Calculated properties

compound, symmetry, system, method, formation energy from the elements [eV/atom], experiment
Zr2TaTe6, "C2/m, no. 12", -, r2SCAN+D4, -0.82, -
PtGe2Si21O48, "C2, no. 5", ISPIN = 1, r2SCAN meta-GGA, -2.75, -
CoRu3In, "Cm, no. 8", -, r2SCAN meta-GGA, 0.23, -
MgPdAl6, P4/mmm, -, r2SCAN meta-GGA, -0.19, -
BaAu2Bi4, "P42/mnm, no. 136", -, r2SCAN+rVV10, -0.34, -
Sr16Ge7RuO32, "P1, no. 1", -, r2SCANh, -2.67, -
Cd4BeSe5, I-4, -, DFT-LDA, -0.59, -
VMnGa8, "Pm-3m, no. 221", -, r2SCAN meta-GGA, -0.17, -
Ba3Pd4P4, "Pmmm, no. 47", -, r2SCAN meta-GGA, -0.99, -
BaSbF5, "Pbcm, no. 57", -, r2SCAN meta-GGA, -3.27, -
PtICl, "P-1, no. 2", -, r2SCAN+rVV10, -0.35, -
RbCeTe2, "R-3m, no. 166", -, r2SCAN meta-GGA, -1.70, -
double perovskite NaLa2IrO6, -, -, r2SCAN meta-GGA, -2.53, -
Ag2MoBr6, "P-31c, no. 163", -, r2SCAN+rVV10, -0.54, -
zirconium trisulfide, "P21/m, no. 11", -, r2SCAN+rVV10, -1.44, "formation enthalpy -619.8 kJ/mol (powder, assessed value from Chemical Thermodynamics of Zirconium)"
K4ZnAs2, R-3m, -, r2SCAN+rVV10, -0.57, -